DFT results

[LDA] ordered Ga0.125Al0.875N (#8), Si atom occupying a N lattice site (site 4 of 8), 12.5% Si: lattice constant a = 21.85 angstrom, lattice parameter b = 3.105 angstrom, unit-cell edge length c = 5.575 angstrom, avg. dopant–NN distance (4 neighbors) = 2.284 angstrom, per-atom volume change ΔV/V_0 = 10.01 %
[PBEsol] calcium magnesium silicide (CaMgSi) (#187): lattice constant a = 4.574 angstrom, unit-cell edge length c = 3.777 angstrom, crystallographic density D_x = 2.244 g/cm^3, avg. NN distance r_NN = 2.842 angstrom, minimum atomic pair distance r_min = 2.641 angstrom
[PBE] C15 ZrMo2 (Fd-3m), Y substituting for Zr, 1 in 8: mean density of states in a window of roughly ±0.4 eV centred on E_F = 0.684 states/eV per atom
[PBE+D3] CuAu-I Al0.5In0.5As: theoretical band gap = 0.62 eV
[r2SCAN] Sn2GeSi (Pmm2): mean density of states in a window of roughly ±0.4 eV centred on E_F = 0.066 states/eV per atom
[PBEsol] ScInGa2O6 (R3), N substituting for O (site 2 of 2), 16.7% N: lattice constant a = 5.243 angstrom, unit-cell edge length c = 13.81 angstrom, avg. dopant–NN distance (4 neighbors) = 2.125 angstrom, per-atom volume change ΔV/V_0 = 1.937 %
[PBEsol+D3(BJ)] KBiS2 (R-3m), (11-20) surface, 8.3 Å film: theoretical band gap = 1.95 eV; vs experiment: bulk KBiS2 (R-3m): band gap = 1.55 eV (powder, diffuse reflectance)
[PET-OMat-S (machine-learned potential)] Cd4Mg3ZnSe3Te5 (Pm): K_0 = 38 GPa
[r2SCAN+rVV10] MnCs2Te2 (#15), Cu atom occupying a Mn lattice site, 1 in 6: net spin magnetization integrated over the cell = 4 μB, highest spin moment of any atom = 4.346 μB
[PBEsol] B20-type manganese monogermanide(001), 7.0 Å film (remark: doubtful): mean density of states in a window of roughly ±0.2 eV centred on E_F = 0.741 states/eV per atom
[PET-OMat-S+D3(BJ) (machine-learned potential)] Sn2Ni2ZrHf (#160): volume = 18.5 Å³/atom
[PBEsol] zinc zirconate (ZnZrO3) (#161), (11-20)-oriented surface, 7.9 Å film: avg. NN distance r_NN = 1.970 angstrom, film thickness t from the outermost nuclear positions = 7.367 angstrom, minimum atomic pair distance r_min = 1.855 angstrom